Formula & Symmetry & System & measured & Functional & Remark & Result \\
\hline
Mg1 S1 Se1 Zn1 & #10 & at 9 GPa & - & DFT-HSE06 & - & cell volume per atom 16.7 Å³/atom \\
Al1 Ba2 Nb1 O6 & #225 & - & - & SevenNet-l3i5 (machine-learned potential) & - & cell volume per atom 13.2 Å³/atom \\
Fe1 Mn1 Ni3 & #44 & - & - & DFT-PBEsol & - & cell volume per atom 10.8 Å³/atom \\
WSeTe & - & sheet & - & DFT-r2SCAN & doubtful & ionization potential 4.75 eV \\
C14H14Cl2N2OZn & #2 & - & - & DFT (LDA) & doubtful: it includes the strain energy of another functional's geometry & ΔE_f -0.21 eV per atom \\
C10H8N2S2 & #14 & at 2 GPa & - & GW (G0W0 from r2SCAN) & - & calculated smallest direct gap 4.688 eV \\
Ni1 S6 Ti3 & #148 & -0.8% biaxial strain parallel to (0001) & - & AM05 & - & near-Fermi-level density of states (DOS, window half-width ≈ 0.2 eV) 0.354 states/eV per atom; E_strained − E_unstrained 1.157 meV atom⁻¹; direction-averaged in-plane stress σ_ip (positive for tension) -1.491 GPa \\
S6 Sn1 Ti1 Zr1 & #148 & 100% unlike-species pairs, R-3 ordering & - & r2SCAN+rVV10 & - & D_calc 3.791 g cm⁻³; mean NN distance 2.476 Å; unit cell dimension a 6.229 Å; c 35.21 Å \\
Ca1 N2 Zr1 & #166 & 50% unlike-species pairs, P2/m ordering & - & optB86b-vdW & - & calculated band gap E_g 0.46 eV \\
Al5 Bi2 Ga1 P1 Sb3 & #8 & - & - & SevenNet-0 (machine-learned potential) & - & min. optical phonon freq. at Γ (imag. as negative) 40.52 cm^-1 \\
C6 Cl2 N4 S2 & #14 & at 4 GPa & - & rVV10 & - & electron band mass 1.31 m₀ \\
As3 Rb1 Zn4 & #123 & +1% biaxial strain parallel to (001) & unstrained As3 Rb1 Zn4 (P4/mmm): volume 22.52 Å³/atom (200 K, diffraction) & DFT-PBEsol & - & cell volume per atom 22.1 Å³/atom \\
Hf2WS5Te & P3m1 & - & - & DFT-HSE06 & - & calculated band gap E_g 0.00 eV \\
As1 B2 P1 & #122 & - & - & GFN1-xTB (tight binding) & doubtful & electron band mass 0.38 m₀ \\
C1 Si4 Sn3 & #25 & +1% biaxial strain parallel to (001) & - & DFT-HSE06 & - & calculated band gap E_g 0.00 eV \\
O & #139 & at 2 GPa & - & r2SCAN+D3(BJ) & - & cell volume per atom 9.8 Å³/atom \\